First-principles data

Cu1 In2 Pd3 [P-6m2], at a pressure of 12 GPa; GGA-PBEsol; lattice constant a 4.355 Å; lattice constant c 5.420 Å; density 11.42 g/cm³; mean distance to the nearest neighbour 2.564 Å; mean distance from the Pd site to its first shell of neighbours 2.809 Å
ordered Mg0.5Zn0.5F2 [P-42_1m], +3% (001) biaxial strain; GGA-PBE; volume 12.2 Å³/atom
cubic CsPbBr3 [Pm-3m]; r²SCAN (remark: doubtful); energy relative to the Pnma structure 21.48 meV/atom
Re1 S1 Se3 W1, 2D slab; GGA-PBEsol; lattice constant a 3.168 Å; lattice constant b 5.647 Å; mean distance to the nearest neighbour 2.440 Å; height between the outermost atoms 3.440 Å; shortest distance from Re to its first shell of neighbours 2.356 Å; longest distance from Re to its first shell of neighbours 2.522 Å
Cl1 I2 K1 Sn1 [P4/mmm], at a pressure of 4 GPa; HSE; theoretical band gap 0.00 eV
Mg2SiSe6S, sheet; HSE06@PBE (remark: doubtful); electron affinity 4.39 eV
ordered Sn0.5Ge0.5 [F-43m]; GGA-PBE (remark: doubtful); density of states within about 0.2 eV of the Fermi level 0.054 states/eV per atom
Ge1 O5 W1 [I4mm]; GGA-PBE; volume 16.6 Å³/atom
Ga1 In1 Se1 Te1 [P-6m2]; PBE+D3(BJ); lattice constant a 4.049 Å; lattice constant c 16.69 Å; density 5.482 g/cm³; mean distance to the nearest neighbour 2.611 Å
Al2 Ga1 In1 O6 [R3], at a pressure of 6 GPa; GGA-PBEsol; lattice constant a 4.996 Å; lattice constant c 13.27 Å; density 5.809 g/cm³; mean distance to the nearest neighbour 1.906 Å; shortest distance from Al to its first shell of neighbours 1.873 Å; longest distance from Al to its first shell of neighbours 1.984 Å
SnGeO4 [Pnc2], +3% biaxial strain in the (001) plane, other dimensions held; rigid-ion Morse (force field); energy relative to the unstrained cell 31.78 meV/atom; mean in-plane stress, positive in tension 14.91 GPa
Mg2Zn3O5 [R3m]; rigid-ion Morse (force field); shear modulus (Hill average) 34.54 GPa; Young's modulus (Hill average) 95.66 GPa; elastic constant C11 207.4 GPa; elastic constant C12 112.8 GPa; elastic constant C13 95.46 GPa; elastic constant C33 224.3 GPa
Cu1 Ni2 Sn1 [P3m1]; r²SCAN; theoretical band gap 0.00 eV
ordered W0.25Mo0.75N [P-6m2]; r²SCAN; energy of formation -0.43 eV/atom
TiAl2 [Cmmm], +2.4% uniaxial strain along [100], other dimensions held; MEAM (force field); lowest optical phonon at the zone centre (negative if imaginary) 167.5 cm⁻¹
Pd4 Pt1 [R-3m]; GGA-PBEsol; volume 14.6 Å³/atom
ordered Sc0.5Al0.5N [C2/m], +0.8% (010) biaxial strain; vdW-DF-cx; hole mass (harmonic mean over directions) 0.419 m_e
Bi3 Sb1 Te6, 2D slab, ε_biax = -3% in plane; GGA-PBEsol; theoretical smallest direct gap 1.175 eV
C2 Mo1 Si1 [P-4m2], (001)-plane biaxial strain: +3%, cell clamped out of plane; PET-OMat-S (machine-learned potential); energy relative to the unstrained cell 25.35 meV/atom; mean in-plane stress, positive in tension 10.80 GPa
fluorite TiO2 [Fm-3m]; SevenNet-l3i5 (machine-learned potential); volume 9.4 Å³/atom; vs experiment: TiO2 (P42/mnm): volume 10.41 Å³/atom (diffraction)
Li3Ag3Sn2 [R3m], -1% uniaxial strain along [1-100]; CHGNet 0.3.0 (machine-learned potential); energy relative to the unstrained cell -1.520 meV/atom; uniaxial stress, positive in tension 1.207 GPa
CsCl-type InY, in the MgY lattice; r²SCAN; mean distance to the nearest neighbour 3.301 Å; mean distance from the In site to its 8 nearest neighbours 3.301 Å
Al2 Ni1 [P-3m1]; MACE-MPA-0 (machine-learned potential); energy of formation -0.31 eV/atom
HfSSe, sheet; rSCAN (remark: doubtful); ionization energy 6.23 eV